{"compound": "Cu1 Pt1", "space_group": "P4/mmm, #123", "system": "+1.5% shear strain between [100] and [001]", "method": "DFT-PBE", "N(E) within ~0.2 eV of EF [states/eV per atom]": 0.914, "E(ε) − E(0) [meV/atom]": 0.820, "stress in shear [GPa]": 1.282}
{"compound": "As1 Bi5 Se3 Te3", "space_group": "P3m1, #156", "system": "+3% biaxial strain in the (0001) plane", "method": "SevenNet-0+D3(BJ) (machine-learned potential)", "volume [Å³/atom]": 30.6}
{"compound": "sodalite-type tetracalcium trialuminate", "system": "-3% biaxial strain in the (001) plane", "method": "DFT-PBE", "remark": "doubtful", "hole effective mass mh* harmonically averaged over directions [m_e]": 5.259}
{"compound": "NbMo", "space_group": "Pm-3m", "method": "DFT-PBE", "N(E) within ~0.2 eV of EF [states/eV per atom]": 0.607, "mean magnitude of the group velocity on the Fermi surface [10⁵ m/s]": 8.141}
{"compound": "Mo1 S1 Se1", "space_group": "P-3m1, #164", "method": "GW (G0W0 from PBE)", "calculated smallest direct gap [eV]": 1.974}
{"compound": "Co1 Ni2 Ru1 Si8", "space_group": "P2/m, #10", "system": "-3% biaxial strain in the (001) plane", "method": "DFT (LDA)", "longest Si–X distance (X = first-shell neighbor) [Å]": 2.965, "strain perpendicular to the (001) plane [%]": 3.113}
{"compound": "InAs (indium arsenide)", "space_group": "Immm, #71", "method": "PBE+D4", "calculated band gap [eV]": 0.00, "experimental value": "InAs (zincblende, F-43m): band gap 0.35 eV (300 K)"}
{"compound": "BiSb3Se2Te4", "space_group": "R3m", "system": "+3% biaxial strain in the (0001) plane", "method": "PBE+D3(BJ)", "strain perpendicular to the (0001) plane [%]": -3.326}
{"compound": "Br6 Cs1 Ge2 Na1", "space_group": "Pm, #6", "method": "DFT (r2SCAN)", "calculated density [g cm⁻³]": 3.650, "average nearest-neighbor distance ⟨dNN⟩ [Å]": 2.660, "cell parameter a [Å]": 6.221, "unit-cell edge length b [Å]": 7.556, "cell parameter along the c axis [Å]": 8.026, "β angle of the conventional unit cell [°]": 109.7}
{"compound": "As4 Cu3 Mg3", "space_group": "P-43m, #215", "method": "DFT-PBEsol", "volume [Å³/atom]": 19.5}
{"compound": "alpha-ferrous sulfate", "space_group": "Cmcm, #63", "system": "+2.4% uniaxial strain along [100], other dimensions held", "method": "DFT-PBE", "average nearest-neighbor distance ⟨dNN⟩ [Å]": 1.582, "shortest O–neighbor distance in the first coordination shell [Å]": 1.487, "longest O–X distance (X = first-shell neighbor) [Å]": 1.512}
{"compound": "Bi2 Ge2 Te5", "space_group": "R3m, #160", "system": "+0.75% biaxial strain in the (0001) plane", "method": "rSCAN", "hole effective mass mh* harmonically averaged over directions [m_e]": 0.543}
{"compound": "ZnO (zinc oxide)", "space_group": "P6_3mc, #186", "method": "HSE06@PBE", "calculated band gap [eV]": 2.41, "experimental value": "ZnO (phase not stated): band gap 3.2 eV (probably optical gap)"}
{"compound": "rock salt rubidium chloride", "system": "+3% biaxial strain in the (001) plane", "method": "DFT-PBEsol", "calculated density [g cm⁻³]": 2.723, "average nearest-neighbor distance ⟨dNN⟩ [Å]": 3.246, "shortest Rb–neighbor distance in the first coordination shell [Å]": 3.246, "longest Rb–X distance (X = first-shell neighbor) [Å]": 3.370, "strain perpendicular to the (001) plane [%]": -0.797, "experimental value": "unstrained RbCl (cubic, Fm-3m): density 2.8 g/cm³ (given as specific gravity)"}
{"compound": "ZnFeO2", "space_group": "P4/mmm", "method": "rev-vdW-DF2", "volume [Å³/atom]": 10.2}
{"compound": "O2 Rb2 Sn1", "space_group": "P2_12_12_1, #19", "system": "-1.5% biaxial strain in the (001) plane", "method": "DFT-PBE", "volume [Å³/atom]": 25.2, "experimental value": "unstrained O2 Rb2 Sn1 (P212121): volume 24.10 Å³/atom (diffraction)"}
{"compound": "Si5 Sn1", "space_group": "P3m1, #156", "system": "+2.4% biaxial strain in the (0001) plane, other dimensions held", "method": "GFN1-xTB (tight binding)", "E(ε) − E(0) [meV/atom]": 13.29, "mean in-plane stress (negative in compression) [GPa]": 3.495}
{"compound": "PbZrO3 (lead zirconate)", "space_group": "Amm2, #38", "system": "-0.75% uniaxial strain along [010]", "method": "HSE06@PBE", "calculated smallest direct gap [eV]": 3.933}
{"compound": "Mo1 O6 W1", "space_group": "P4/n, #85", "system": "+1% biaxial strain in the (001) plane", "method": "TPSS", "remark": "doubtful", "E(ε) − E(0) [meV/atom]": -0.068, "mean in-plane stress (negative in compression) [GPa]": 0.580}
{"compound": "Ge1 O4 Si1", "space_group": "I-4, #82", "system": "+1.5% biaxial strain in the (110) plane, other dimensions held", "method": "DFT (LDA)", "calculated smallest direct gap [eV]": 4.278}
{"compound": "Al4 As3 Sb1", "space_group": "P-43m, #215", "method": "LDA+SOC", "E_f [eV per atom]": -0.37}
{"compound": "Al1 N3 Y2", "space_group": "P6_3mc, #186", "system": "on the lattice of In2AlN3", "method": "SevenNet-0 (machine-learned potential)", "second-order elastic constant C11 [GPa]": 163.2, "second-order elastic constant C12 [GPa]": 131.4, "second-order elastic constant C13 [GPa]": 134.3, "second-order elastic constant C33 [GPa]": 214.7, "second-order elastic constant C44 [GPa]": -0.09}
{"compound": "MgAl2SiO6", "space_group": "P-6m2", "method": "MACE-MPA-0+D3(BJ) (machine-learned potential)", "remark": "doubtful: the cell is unstable against strain in DFT", "second-order elastic constant C11 [GPa]": 180.2, "second-order elastic constant C12 [GPa]": 332.6, "second-order elastic constant C13 [GPa]": 79.58, "second-order elastic constant C33 [GPa]": 145.4, "second-order elastic constant C44 [GPa]": 80.62}
{"compound": "Cd5 S2 Se2 Te1", "space_group": "I-4m2, #119", "method": "DFT-PBE", "remark": "doubtful", "hole effective mass mh* harmonically averaged over directions [m_e]": 0.177}